According to PBE0, RbCuF4 in #84 has a computed E_g^dir of 5.24 eV, a ρ of 2.19 g/cm³ and an energy relative to competing phases of 38 meV atom⁻¹.
At the r2SCAN+rVV10 level, Cd3Si13P12Cl10 in #147 shows a formation energy per atom of -0.62 eV per atom.
At the DFT-r2SCAN level, Li3Ag2F6 in #1 shows a site magnetic moment (max.) of 0.41 μB, a saturation magnetization of 0.00 T and an energy of the lowest non-ferromagnetic order relative to the ferromagnetic state of -3 meV per magnetic atom.
At the DFT-r2SCAN level, Ca2LaPb in #123 shows a site magnetic moment (max.) of 0.16 μB, a saturation magnetization of 0.04 T, an abs((N_↑ − N_↓)/(N_↑ + N_↓)) at E_F of 46 % and an energy of the lowest non-ferromagnetic order relative to the ferromagnetic state of 1.7 meV per magnetic atom.
According to DFT-r2SCAN, Sr2Pb2SmCu3O8 in #123 (remark: 4f moments left out) has a net magnetic moment μ of 0.00 μB per atom.
According to DFT-r2SCAN, YbCuPb in #194 has a net magnetic moment μ of 0.00 μB per atom.
At the DFT-PBE level, CrNb3S6 in #182 shows a net magnetic moment μ of 0.30 μB per atom. As measured, it has a saturation moment per atom of 0.32 μB (hexagonal Nb3CoS6 type, single crystal, 2 K, SQUID magnetometry).
According to r2SCAN+rVV10, K2BeZnP2 in P-6m2 has a formation energy per atom of -0.54 eV per atom.
According to DFT-PBE, NaMnAs in P4/nmm has a site magnetic moment (max.) of 3.44 μB, a saturation magnetization of 0.00 T and an energy of the lowest non-ferromagnetic order relative to the ferromagnetic state of -369 meV per magnetic atom. Experimentally, NaMnAs (P4/nmm) has an ordered moment of 4.01 μB (powder, for Mn, 14 K, neutron diffraction).
At the DFT-PBE level, LiBeSi3N5 in #4 shows a net magnetic moment μ of 0.00 μB per atom.
At the DFT-HSE06 level, PaO2F in #156 shows a computed E_gap of 4.79 eV.
According to DFT-PBE, NpOsPt in Cm has a site magnetic moment (max.) of 3.68 μB, a saturation magnetization of 0.73 T, an abs((N_↑ − N_↓)/(N_↑ + N_↓)) at E_F of 65 % and an energy of the lowest non-ferromagnetic order relative to the ferromagnetic state of 17 meV per magnetic atom.
At the DFT-r2SCAN level, YAlGe in #63 shows a V/N of 20.3 Å³/atom. Measurements on YAlGe (Cmcm) find a volume of 20.31 Å³/atom (diffraction).
At the DFT-PBE level, AlAsO4 in P3121 shows a V/N of 14.6 Å³/atom. When it is measured, the volume is 13.61 Å³/atom (173 K, diffraction).
At the r2SCAN+U+rVV10 level, TlMnO(OH)3 in #5 shows a site magnetic moment (max.) of 2.57 μB, a saturation magnetization of 0.00 T and an energy of the lowest non-ferromagnetic order relative to the ferromagnetic state of -1 meV per magnetic atom.
At the r2SCAN+rVV10 level, Li5NI2 in Immm shows a V/N of 20.0 Å³/atom.
At the DFT-PBE level, BaSrFe4O8 in #162 shows a computed E_gap of 1.72 eV.
According to r2SCAN+rVV10, Na2Si5B50O18 in P1 has a net magnetic moment μ of 0.00 μB per atom.
At the DFT-PBE level, Ni3Si3Se2S in #31 shows a G-modulus of 64 GPa and an elastic modulus (E) of 162 GPa.
According to r2SCAN+rVV10, TaMoCl7 in #131 has a maximal altermagnetic spin-splitting energy of 0.57 eV, an avg. altermagnetic splitting ΔE_avg of 0.224 eV and an energy by which the lowest altermagnetic ordering is favored over its best non-AM competitor of 64.4 meV per magnetic atom.
At the DFT-r2SCAN level, α-lead orthovanadate shows a net magnetic moment μ of 0.00 μB per atom.
At the r2SCAN+U level, NiVO(PO4) in C2/m shows a ρ of 4.19 g/cm³ and an energy relative to competing phases of 13 meV atom⁻¹.
At the DFT-r2SCAN level, ferric oxide in #12 shows a V/N of 10.9 Å³/atom. When Fe2O3 (R-3c) is measured, the volume is 10.06 Å³/atom (diffraction).
According to DFT-HSE06, Th3Pt3Bi4 in #160 has a computed E_gap of 0.24 eV.
According to r2SCAN+rVV10, Hf2Ta7C8O2 in #166 has a ρ of 13.25 g/cm³, an energy relative to competing phases of 69 meV atom⁻¹, a cohesive energy E_c of 8.52 eV per atom and a density of states at the Fermi level of 0.23 per eV per atom.
According to a learned potential, which relaxed it where DFT didn't, Cs2V2O5 in #199 has a relaxed volume (MLIP only) of 20.16 Å³/atom, an E_form (relaxed and evaluated with an ML potential) of -2.308 eV per atom and a distance to the convex hull for the structure optimised solely with a machine-learnt potential of 148 meV atom⁻¹.
At the DFT-r2SCAN level, BaLuF5 in P4/mmm shows a net magnetic moment μ of 0.00 μB per atom.
At the r2SCAN+U level, calcium ferrite in #63 shows a V/N of 10.7 Å³/atom.
According to r2SCAN+rVV10, HgPdS2 in P21/c has a net magnetic moment μ of 0.00 μB per atom.
At the DFT-r2SCAN level, Gd2Cr2C3 in C2/m shows a site magnetic moment (max.) of 6.97 μB, a saturation magnetization of 1.52 T, an abs((N_↑ − N_↓)/(N_↑ + N_↓)) at E_F of 14 % and an energy of the lowest non-ferromagnetic order relative to the ferromagnetic state of -7 meV per magnetic atom.
According to r2SCAN+rVV10, SrMnSb2 in #44 has a ρ of 5.72 g/cm³ and a cohesive energy E_c of 3.51 eV per atom.
At the DFT-r2SCAN level, Co2Ni7H3 in P-31m shows a ρ of 8.73 g/cm³, a cohesive energy E_c of 4.05 eV per atom and a density of states at the Fermi level of 0.986 per eV per atom.